r2SCAN+rVV10 predicts that Cs2SiCl5F [I4mm] has a volume per atom of 27.8 Å³/atom. DFT (r2SCAN) predicts that YMgCuZn [F-43m] has a volume per atom of 18.8 Å³/atom. r2SCAN+rVV10 gives C₂₂H₂₆CdN₄O₆ [C2, monoclinic] a volume per atom of 9.1 Å³/atom. DFT (r2SCAN) gives TiVMnCo [P4mm, tetragonal] a volume per atom of 12.4 Å³/atom. DFT (r2SCAN) predicts that Y₃IrPdAgIn₃ [P-6, hexagonal] has a volume per atom of 22.1 Å³/atom. r2SCAN+rVV10 gives SrAgPaS₄ [Imma, orthorhombic] a volume per atom of 24.4 Å³/atom. DFT (r2SCAN) gives Ti₂PdIn [P4/mmm, tetragonal] a volume per atom of 17.2 Å³/atom. DFT (r2SCAN) gives ordered MgIn₀.₅Ga₀.₅ [Fm-3m, cubic] a volume per atom of 20.9 Å³/atom. DFT (r2SCAN) gives La2Nb3O8S2 [Pnnm] a volume per atom of 15.0 Å³/atom. DFT (r2SCAN) gives Hf₃Co₆P₅ [Pmmn, orthorhombic] a volume per atom of 12.7 Å³/atom. DFT (r2SCAN) gives YFe₄In [F-43m, cubic] a volume per atom of 15.9 Å³/atom. r2SCAN+rVV10 predicts that C₁₂H₁₈N₄O₆U [P-1, triclinic] has a volume per atom of 9.4 Å³/atom. In experiments on it, the volume is 9.92 Å³/atom (173 K, diffraction). DFT (r2SCAN) gives Pd₅Ga₂Ge [Pbam, orthorhombic] a volume per atom of 14.8 Å³/atom. r2SCAN+rVV10 gives BaSr₂F [Fd-3m, cubic] a volume per atom of 45.5 Å³/atom. DFT (r2SCAN) gives SrOsO₄ [Pbcm, orthorhombic] a volume per atom of 12.5 Å³/atom. DFT (r2SCAN) predicts that YRhAl₄Ge₂ [R-3m, rhombohedral] has a volume per atom of 19.1 Å³/atom. DFT (r2SCAN) gives CaCd₃O₄ [Pm-3m, cubic] a volume per atom of 13.2 Å³/atom. DFT (r2SCAN) gives Ag₄Zn₅Ga₂ [P2/m, monoclinic] a volume per atom of 15.8 Å³/atom. DFT (r2SCAN) predicts that half-Heusler ThNiSn has a volume per atom of 23.5 Å³/atom. As measured, it has a volume of 23.35 Å³/atom (diffraction). r2SCAN+U predicts that KMo₅O₁₃ [P2₁, monoclinic] has a volume per atom of 13.3 Å³/atom. Experimentally, KMo5O13 (Cmcm) has a volume of 13.10 Å³/atom (293 K, diffraction). r2SCAN+rVV10 predicts that ordered Rb₁.₅Na₀.₅UTe₃ [C2/m, monoclinic] has a volume per atom of 37.9 Å³/atom. DFT (r2SCAN) predicts that Ac₂SiO₄(CO₃) [P-1, triclinic] has a volume per atom of 13.9 Å³/atom. DFT (r2SCAN) gives Cs4Au3Tl [Pmm2] a volume per atom of 43.4 Å³/atom. DFT (r2SCAN) gives Mn₂Co₃Ge [Cmmm, orthorhombic] a volume per atom of 11.6 Å³/atom.